Computed values

Compound	Space group	System	experimental value	Functional	Result
InNiLi2	F-43m, no. 216	(111) in-plane biaxial strain of -2.4%	-	SevenNet-0 (machine-learned potential)	cell volume per atom 15 Å^3/atom
cubic perovskite strontium cobaltate	Pm-3m, no. 221	(001) in-plane biaxial strain of -1.6%	unstrained SrCoO3 (cubic perovskite, Pm-3m): saturation moment per atom = 0.5 μB	DFT (PBE)	total magnetic moment per atom 0.5 Bohr magnetons per atom